{"formula": "NaBiSn2O6", "sg": "P4mm", "case": "at 4.5 GPa", "xc": "r²SCAN", "change in volume [%]": -2.919}
{"formula": "NaAgGa8", "sg": "C2/m", "xc": "GGA-PBEsol", "remark": "doubtful", "density of states within about 0.2 eV of the Fermi level [states/eV per atom]": 0.268}
{"formula": "InAl5N6", "sg": "P3m1", "case": "P = 10 GPa", "xc": "GGA-PBEsol", "lattice constant a [Å]": 3.124, "lattice constant c [Å]": 15.21, "density [g/cm³]": 4.313, "mean distance to the nearest neighbour [Å]": 1.879, "shortest distance from N to its first shell of neighbours [Å]": 1.847, "longest distance from N to its first shell of neighbours [Å]": 2.034}
{"formula": "Co4Nb2O9", "sg": "P-3c1", "xc": "PBE+U", "volume [Å³ per atom]": 11.2, "experimental value": "volume = 10.96 Å³/atom (diffraction)"}
{"formula": "BaCaTi2O6", "sg": "P4/mmm", "case": "P4/mmm ordering, 33% unlike pairs", "xc": "r²SCAN", "calculated band gap [eV]": 2.24}
{"formula": "Pb2Si3C3Sn2", "sg": "R3m", "xc": "PET-OMat-S (machine-learned potential)", "remark": "doubtful: it includes the strain energy of another functional's geometry", "energy of formation [eV per atom]": 0.45}
{"formula": "InGa2N3", "sg": "Cm", "case": "ε_biax = -1% in the (100) plane", "xc": "PET-OMAD-S+D3(BJ) (machine-learned potential)", "volume [Å³ per atom]": 12.3}
{"formula": "InTaAs2Cl2", "sg": "Pm", "case": "ε_biax = -1.6% in the (001) plane", "xc": "HSE", "calculated band gap [eV]": 0.00}
{"formula": "WPBr", "sg": "P-6m2", "xc": "r²SCAN", "remark": "doubtful: it includes the strain energy of another functional's geometry", "energy of formation [eV per atom]": 0.23}
{"formula": "PbSnSTe", "sg": "P4/mmm", "xc": "PET-OMat-S (machine-learned potential)", "remark": "without LO-TO splitting", "top optical phonon [cm⁻¹]": 94}
{"formula": "TaCrH", "sg": "Amm2", "xc": "GGA-PBE", "density of states within about 0.2 eV of the Fermi level [states/eV per atom]": 0.622, "mean Fermi velocity [10⁵ m/s]": 3.728}
{"formula": "NbW3Se8", "sg": "P-6m2", "xc": "r2SCAN+rVV10", "energy of formation [eV per atom]": -0.70}
{"formula": "ZrTiO4", "sg": "I-4m2", "case": "ε_biax = -3% in the (001) plane", "xc": "GGA-PBEsol", "lattice constant a [Å]": 3.769, "lattice constant c [Å]": 10.58, "density [g/cm³]": 4.486, "mean distance to the nearest neighbour [Å]": 1.964, "shortest distance from Ti to its first shell of neighbours [Å]": 1.934, "longest distance from Ti to its first shell of neighbours [Å]": 1.995, "experimental value": "unstrained ZrTiO4 (orthorhombic, Pbcn): density = 5.06 g/cm³"}
{"formula": "γ-Si3N4", "case": "P = 8 GPa", "xc": "PBE+D4", "mean electron mass [electron masses]": 0.39, "experimental value": "Si3N4 (amorphous): electron mass = 0.5 m_e (film, approximate value)"}
{"formula": "graphite (C)", "sg": "P6_3/mmc", "case": "ε_biax = +2% in the (0001) plane", "xc": "rVV10", "remark": "doubtful", "lowest optical phonon at the zone centre (negative if imaginary) [cm⁻¹]": 34.99}
{"formula": "Nb2CN", "sg": "Cmmm", "xc": "GGA-PBEsol", "longest distance from Nb to its first shell of neighbours [Å]": 2.272}
{"formula": "TiTaCo6", "sg": "P4/mmm", "xc": "GGA-PBEsol", "density of states within about 0.2 eV of the Fermi level [states/eV per atom]": 1.132}
{"formula": "HfGe2TiO8", "sg": "Pmm2", "xc": "PBE+D3(BJ)", "volume [Å³ per atom]": 11.2}
{"formula": "Sc2PCl", "sg": "Fmmm", "case": "P = 6 GPa", "xc": "SevenNet-0 (machine-learned potential)", "remark": "doubtful: it relaxed to a cell whose proportions differ from the given one's by over 8%", "volume [Å³ per atom]": 18.0}
{"formula": "CuSn4", "sg": "Ccce", "case": "ε_biax = -2% in the (001) plane", "xc": "CHGNet 0.3.0 (machine-learned potential)", "energy relative to the unstrained cell [meV/atom]": 1.682, "mean in-plane stress, positive in tension [GPa]": -0.624}
{"formula": "SrCaW2S6", "sg": "P4/mmm", "xc": "SevenNet-l3i5 (machine-learned potential)", "remark": "doubtful: it relaxed to a cell whose proportions differ from the given one's by over 8%", "volume [Å³ per atom]": 21.9}
{"formula": "TaRh2CuAl8", "sg": "Cmmm", "xc": "r²SCAN", "density of states within about 0.4 eV of the Fermi level [states/eV per atom]": 0.372}
{"formula": "PbZnS2", "sg": "P3m1", "xc": "r²SCAN", "density [g/cm³]": 5.336, "mean distance to the nearest neighbour [Å]": 2.461, "lattice constant a [Å]": 3.898, "lattice constant c [Å]": 7.963, "mean distance from the Zn site to its 4 nearest neighbours [Å]": 2.365}
{"formula": "CuBS2", "sg": "I-42d", "case": "+1.2% biaxial strain in the (001) plane", "xc": "PET-OMAD-S (machine-learned potential)", "energy relative to the unstrained cell [meV/atom]": 2.080, "mean in-plane stress, positive in tension [GPa]": 1.979}
{"formula": "ZnSiN2", "sg": "P3m1", "xc": "revPBE", "calculated band gap [eV]": 0.65}
{"formula": "In2SeS", "sg": "P6_3mc", "xc": "PBE+D3(BJ)", "lattice constant a [Å]": 3.944, "lattice constant c [Å]": 16.42, "density [g/cm³]": 5.113, "mean distance to the nearest neighbour [Å]": 2.592}
{"formula": "Si3C", "sg": "P-4m2", "case": "ε_biax = +1.2% in the (001) plane", "xc": "GGA-PBEsol", "density of states within about 0.2 eV of the Fermi level [states/eV per atom]": 0.124, "energy relative to the unstrained cell [meV/atom]": 2.652, "mean in-plane stress, positive in tension [GPa]": 2.639}
{"formula": "fcc Pt", "xc": "LDA", "bulk modulus [GPa]": 311, "experimental value": "bulk modulus = 278.3 GPa (300 K)"}
{"formula": "Co2RuSi", "sg": "Fm-3m", "xc": "GGA-PBE", "remark": "doubtful", "lowest optical phonon at the zone centre (negative if imaginary) [cm⁻¹]": 219.8}
{"formula": "Sr2TiSnO6", "sg": "I4/m", "xc": "mBJ", "mean electron mass [electron masses]": 0.59}
{"formula": "rutile HfO2", "case": "+3% [110] uniaxial strain", "xc": "GGA-PBE", "calculated band gap [eV]": 3.94, "experimental value": "unstrained HfO2 (phase not stated): band gap = 5.8 eV"}
{"formula": "SnSi6Ge7", "sg": "C2", "xc": "HSE", "calculated band gap [eV]": 1.08}